DFT results

ordered CdGeS1.5Te0.5 (space group Pmmm) | DFT (r2SCAN) | calculated VBM–CBM gap: 0.00 eV
Ba3ZrTi2O9 (space group Amm2), +1% equibiaxial strain in (001) | HSE06+D3(BJ)-ATM | calculated VBM–CBM gap: 3.59 eV
KCd4P3 (space group R-3m), +1.5% equibiaxial strain in (0001) | DFT (PBEsol) | calculated VBM–CBM gap: 0.00 eV
ordered Ge0.25Si0.75C (space group P3m1) | GW (G0W0 from PBEsol) | calculated VBM–CBM gap: 2.76 eV
antifluorite Li2Te | HSE06@PBE | calculated VBM–CBM gap: 3.11 eV
Ta2O5 (space group I4/mmm), pressure: 2 GPa | HSE06@PBE | calculated VBM–CBM gap: 3.51 eV [measured: Ta2O5 (phase not stated) at ambient pressure: band gap 4.0 eV (approximate)]
SrPbCl4 (space group R-3m), uniaxial strain ∥ [11-20]: +4.5% | HSE06@PBE | calculated VBM–CBM gap: 5.35 eV
GeSiN2O (space group Cm), -3.6% biaxial strain in the (001) plane | PBE0 | calculated VBM–CBM gap: 6.53 eV
WMoS2Se2 (space group Cm), +0.8% uniaxial strain along [010] | DFT (PBE) | calculated VBM–CBM gap: 0.73 eV [measured: WMoS2Se2 (alloy, P63/mmc): optical gap 1.74 eV (nanostructure, UV-Vis absorbance)]
MnFe4Co2 (space group Fmm2), +1.6% biaxial strain in the (001) plane | DFT (PBEsol) | calculated VBM–CBM gap: 0.00 eV
MoReS2Se2 (space group P-6m2), +1.5% equibiaxial strain in (0001) | rev-vdW-DF2 | calculated VBM–CBM gap: 0.00 eV
ordered W0.5Mo0.5Se1.5Te0.5 (space group P3m1), uniaxial strain ∥ [1-100]: -0.75% | LDA (VWN) | calculated VBM–CBM gap: 0.61 eV
VOCl, 2D form | optB86b-vdW | calculated VBM–CBM gap: 0.00 eV
AlTaO4 (space group I41/a) | HSE06@PBE | calculated VBM–CBM gap: 5.53 eV
ordered AlP0.5As0.25Sb0.25 (space group Pmm2), -3% equibiaxial strain in (010) | hybrid DFT (HSE06) | calculated VBM–CBM gap: 0.71 eV
AuCu3Sn4 (space group Pmma) | vdW-DF-cx | calculated VBM–CBM gap: 0.00 eV